Computed values

At the HSE06 hybrid DFT level, Zr₂PtPd (Cmmm, #65) (on the lattice of Ti2PtPd) shows a calculated band gap of 0.00 eV.
According to HSE06+D3(BJ), hexagonal HgO (+1.5% biaxial strain in the (11-20) plane) has a calculated band gap of 2.74 eV. As measured, unstrained HgO (Pnma) has a band gap of 2.15 eV (300 K).
According to DFT (PBEsol), Be2TeO (P-4m2) has a calculated band gap of 0.00 eV.
According to DFT-LDA, Ge₄RuP₄ (P1, #1) has a calculated band gap of 0.94 eV.
At the HSE06 hybrid DFT level, Ti4CoP (I422) shows a calculated band gap of 0.00 eV.
According to LAK, KCu₃O₂ (P3̄m1, #164) (on the lattice of RbCu3O2) has a calculated band gap of 1.50 eV.
At the DSH level, YOBr (R-3m) shows a calculated band gap of 6.20 eV.
According to evGW0@r²SCAN, In4AlAs5 (I-4) (on the lattice of In4AlP5) has a calculated band gap of 1.53 eV.
According to DFT-LDA, half-Heusler HfPtGe (F4̄3m, #216) (+3.6% uniaxial strain along [001], other dimensions held) has a calculated band gap of 1.05 eV.
At the HSE06 hybrid DFT level, Ta₂NbSi (Ama2, #40) (-0.5% biaxial strain in the (010) plane) shows a calculated band gap of 0.00 eV.
At the DFT (PBEsol) level, α-V₂O₅ (Pmmn, #59) (+4.5% uniaxial strain along [010]) shows a calculated band gap of 1.71 eV. In experiments on unstrained V2O5 (orthorhombic layered (Pmmn)), the optical gap is 2.38 eV (optical reflectance).
At the HISS level, CuAuAgIn₂ (P3m1, #156) shows a calculated band gap of 0.00 eV.
According to GW (G₀W₀@r²SCAN), Cu4SnSiS6 (Cm) has a calculated band gap of 0.81 eV. When Cu2Sn0.5Si0.5S3 (alloy, Cc) is measured, the band gap is 1.4 eV.
At the rev-vdW-DF2 level, 1T-SnSe₂ (P3̄m1, #164) (+2% uniaxial strain along [0001], other dimensions held) (remark: doubtful: two programs disagree under rev-vdW-DF2) shows a calculated band gap of 0.41 eV. In the lab, unstrained SnSe2 (CdI2 type, P-3m1) shows a band gap of 1.03 eV (single crystal, 77 K, indirect, forbidden transitions, phonon energy ignored, optical absorption edge).
At the DFT (PBEsol) level, In₂Ga₂Sb₃As (P3m1, #156) (-1.5% biaxial strain in the (0001) plane) shows a calculated band gap of 0.00 eV.
According to mBEEF, TiWAlC (P3̄m1, #164) has a calculated band gap of 0.00 eV.
According to HSE06 hybrid DFT, Cd₂ZnSeTe₂ (Cmc2₁, #36) has a calculated band gap of 1.67 eV.
At the HISS level, Ti₂RuSi₂ (C2/m, #12) shows a calculated band gap of 0.00 eV.
According to LDA (VWN), CdHgS₂ (P3m1, #156) (remark: doubtful: the gap is so narrow that the bands may be crossed or inverted) has a calculated band gap of 0.05 eV.
According to HSE06 hybrid DFT, Ta₃Nb₃As₃Sb₂P (C2, #5) (-0.75% biaxial strain in the (001) plane) has a calculated band gap of 0.00 eV.
At the HSE06 hybrid DFT level, Cs₂KInBrCl₃ (Pm, #6) shows a calculated band gap of 4.04 eV.
At the DFT (PBEsol) level, ZrPt₂In (Pmmm, #47) shows a calculated band gap of 0.00 eV.
At the HSE06 hybrid DFT level, Zn₂CdHgS₃Se (Amm2, #38) shows a calculated band gap of 1.57 eV.
At the DFT-LDA level, ScZrAg4Ga2 (P-6m2) (on the lattice of ScZrPd4Ga2) shows a calculated band gap of 0.00 eV.
According to r2SCAN meta-GGA, LiRhS₂ (P3̄m1, #164) has a calculated band gap of 1.07 eV.
According to RS-DDH, beta-cristobalite SiO₂ (I4̄2d, #122) has a calculated band gap of 10.21 eV. In the lab, SiO2 (amorphous) shows a band gap of 8.8 eV (photoconductivity threshold taken as the gap).
At the AM05 level, CsBr (P6₃/mmc, #194) shows a calculated band gap of 4.40 eV. As measured, CsBr (Pm-3m) has a band gap of 7.3 eV.
At the TASK level, Ga4AlBN6 (R3) (+2% uniaxial strain along [0001]) shows a calculated band gap of 3.73 eV.
According to DSH, La2S3 (P-3m1) has a calculated band gap of 3.51 eV. As measured, La2S3 (phase not stated) has a band gap of 2.77 eV.
At the r²SCAN-L level, CdMgZnSSe₂ (Cc, #9) (+1.5% uniaxial strain along [010], other dimensions held) shows a calculated band gap of 1.86 eV.
At the r2SCAN meta-GGA level, Bi₂Pd (Fm3̄m, #225) shows a calculated band gap of 0.00 eV. In experiments on Bi2Pd (C2/m), the band gap is 0 eV (a metal, no gap).
At the r²SCAN+SOC level, Sr3SiCl2 (Immm) shows a calculated band gap of 0.21 eV.